Calculated properties

Crystal, Space group, System, Theory, Remark, Result, experimental value
NiAs₂ (nickel diarsenide), C2/c, -, hybrid DFT (HSE06), -, calculated VBM–CBM gap 1.22 eV, "NiAs2 (β, rammelsbergite, marcasite type, Pnnm): band gap 0.05 eV (ceramic, approximate thermal gap from 400-500 K data, sintered sample, resistivity versus temperature)"
MoN₂W, C2/m, "ε = +2.4% along [010], all other strain components zero", DFT-PBEsol, -, DOS within ~0.4 eV of EF 0.455 states/eV per atom; energy relative to the unstrained structure 10.76 meV per atom; uniaxial tensile stress (negative in compression) 14.45 GPa, -
NbO₆Sr₂Ti, P4/mmm, pressure: 12 GPa, DFT-PBEsol, -, DOS(EF) 0.191 states/eV per atom, -
HfW3Mo2N6, P-3m1, at 8 GPa, DFT (r2SCAN), -, DOS within ~0.4 eV of EF 0.364 states/eV per atom, -
GePdW, P-62m, -, DFT (LDA), -, DOS within ~0.2 eV of EF 0.715 states/eV per atom, -
C₂GaMgP₂, Pmm2, -, DFT (r2SCAN), -, atomic volume 17.1 A^3/atom, -
Rb4CoAuC4, P-3m1, -, DFT-PBEsol, doubtful: it includes the strain energy of another functional's geometry, formation energy 0.29 eV per atom, -
AgCsMgSe₂, P-4m2, -, DFT (LDA), without LO-TO splitting, highest-frequency Γ mode without LO–TO splitting 263 cm⁻¹, -
Ge₃O₈Si, Immm, -, DFT-PBEsol, -, atomic volume 9.0 A^3/atom, -
moncheite (platinum ditelluride), -, -, rev-vdW-DF2, without LO-TO splitting, highest-frequency Γ mode without LO–TO splitting 164 cm⁻¹, -
MgSeSnTe, P4/mmm, "ε = +1.5% along [110], all other strain components zero", DFT-PBE, -, energy relative to the unstrained structure 1.751 meV per atom; uniaxial tensile stress (negative in compression) 1.488 GPa, -
As₂Cl₁₂Cs₄Mn, R-3m, -, DFT-PBEsol, -, formation energy -1.44 eV per atom, -
Zr3GeO8, I-42m, "+1% uniaxial strain along [100], other dimensions held", rigid-ion Morse (force field), -, energy relative to the unstrained structure -16.15 meV per atom; uniaxial tensile stress (negative in compression) -3.542 GPa, -
titania-II, -, -, hybrid DFT (HSE06), -, calculated VBM–CBM gap 4.18 eV, "TiO2 (Pbcn): optical gap 3.18 eV (nanostructure, roughly, taken as an indirect gap, at an unstated temperature, by EELS and diffuse reflectance, on a nanocrystalline powder)"
Ge₄Ni₂PdPt, Pm, under biaxial strain of -1% in the (001) plane, SevenNet-l3i5 (machine-learned potential), -, energy relative to the unstrained structure 1.228 meV per atom; mean biaxial stress (tension positive) -1.310 GPa, -
GeSe₂ (germanium(IV) selenide), -, two-dimensional crystal, DFT-PBEsol, -, average nearest-neighbor distance ⟨dNN⟩ 2.553 angstrom; height difference Δz between the highest and lowest atoms 3.024 angstrom; lattice constant a 3.564 angstrom; average Ge-site bond length (6 nearest neighbors) 2.553 angstrom, -
Hf3SnO8, P-43m, at 2.5 GPa, SevenNet-l3i5 (machine-learned potential), -, atomic volume 11.2 A^3/atom, -
MoSi₂Zr, Pmm2, -, DFT (LDA), -, DOS within ~0.2 eV of EF 0.455 states/eV per atom; Fermi velocity averaged over the Fermi surface 5.437 10⁵ m/s; polycrystalline shear modulus in the Voigt-Reuss-Hill approximation 65.60 GPa; VRH Young's modulus 173.8 GPa; Poisson's ratio νH in the Hill approximation 0.325; longitudinal acoustic velocity (polycrystalline average) 6.293 km s⁻¹, -
Al₉Ru₂, P2₁/c, -, DFT-PBE, -, formation energy -0.37 eV per atom, -
MgZn3SSe3, Pm, -1% biaxial strain in the (001) plane, DFT (r2SCAN), -, longest S–X distance (X = first-shell neighbor) 2.461 angstrom; strain along the (001) plane normal 1.204 %, -
CuN₂NaTi, P-4m2, -, DFT-PBE, -, calculated VBM–CBM gap 1.08 eV, -
TlInZr2O6, Amm2, -, HSE06@PBE, -, calculated lowest direct band-gap energy E_dir 2.876 eV, -
Al₂LaP, P6₂22, -, DFT (r2SCAN), -, DOS within ~0.4 eV of EF 0.544 states/eV per atom, -
LuTaO₄ (lutetium orthotantalate), Imm2, -, DFT (r2SCAN), -, formation energy -3.42 eV per atom, -